DFT results

We ran DFT-LDA on orthorhombic VSn₂ in Fddd (uniaxial [010] strain of +1.6%, laterally clamped) and found that its theoretical band gap is 0.00 eV.

We ran WC on wurtzite GaP in P63mc and found that its theoretical band gap is 1.36 eV. In the lab, GaP (P63mc) shows a band gap of 2.19 eV (nanostructure, film, 10 K, photoluminescence excitation).

When monoclinic GeSiO₄ in P2₁/c is calculated with DFT (PBE), the theoretical band gap is 2.40 eV.

When tetragonal TaRu₂Al in P4/mmm (sheared by +2.25% between the [100] and [001] axes) is calculated with DFT (PBE), the theoretical band gap is 0.00 eV.

When trigonal magnesium germanium nitride in P3m1 (-1.5% [0001] uniaxial strain) is calculated with WC, the theoretical band gap is 0.28 eV. Experiment gives MgGeN2 (Pna21) a band gap of 4.28 eV (film, optical transmittance).

When LiAgP2S6 in C2 is calculated with HSE06@PBE, the theoretical band gap is 2.33 eV.

When wurtzite lithium chloride (pressurized to 1 GPa) is calculated with WC, the theoretical band gap is 5.90 eV. When LiCl (phase not stated) at ambient pressure is measured, the band gap is 9.4 eV (minimum gap).

When wurtzite aluminum antimonide in P6₃mc is calculated with PBE0, the theoretical band gap is 2.33 eV. Experimentally, AlSb (F-43m) has a band gap of 1.6 eV.

We ran HSE06@PBE on vacancy-ordered double perovskite cesium platinum iodide (lattice parameters set to Rb₂PtI₆ values) and found that its theoretical band gap is 1.13 eV. Measurements on unstrained Cs2PtI6 (Fm-3m) find an optical gap of 1.3 eV (powder, UV-vis-NIR with integrating sphere).

When trigonal TiZrS₄ in P3m1 (+0.75% [112̄0] uniaxial strain) is calculated with GW (G₀W₀@PBE), the theoretical band gap is 0.96 eV.

When monoclinic Y₂GeSiO₇ in Cm ((010) biaxial strain, ε = -0.5%) is calculated with HSE06@PBE, the theoretical band gap is 6.18 eV.

When monoclinic Si₃Ge₅ in Cm ((001) biaxial strain, ε = +1.5%) is calculated with DFT (PBEsol), the theoretical band gap is 0.00 eV.

When orthorhombic ZnGeN2 in Pna21 is calculated with optB88-vdW, the theoretical band gap is 1.65 eV. In experiments on it, the band gap is 3.3 eV (orthorhombic).

We ran HSE06@PBE on hexagonal lanthanum oxysulfide in P3̄m1 (biaxially strained by +2.4% in the (101̄0) plane, cell otherwise fixed) and found that its theoretical band gap is 4.31 eV.

We ran DFT-LDA on Ge4N4OS in Cm (-2% biaxial strain in the (001) plane) and found that its theoretical band gap is 2.80 eV.

We ran PBE0@PBE on monoclinic Mg₂SnGeO₄ in Cm and found that its theoretical band gap is 3.56 eV.